DFT results

Calculations on Au3Cu in Pm-3m with r2SCAN+D4 yield an atomic volume of 16.0 Å³/atom. In the lab, it shows a volume of 15.76 Å³/atom (diffraction).
Calculations on GeSiO₄ in Cmmm, no. 65 (+1% biaxial strain in the (001) plane) with PET-OMat-S (machine-learned potential) (remark: without LO-TO splitting) yield a top zone-centre optical mode of 821 cm^-1.